compound	symmetry	method	volume per atom [Å³ per atom]	measured
cubic perovskite barium ruthenate	Pm-3m	SevenNet-0 (machine-learned potential)	13.5	BaRuO3 (R-3m): volume = 13.78 Å³/atom (diffraction)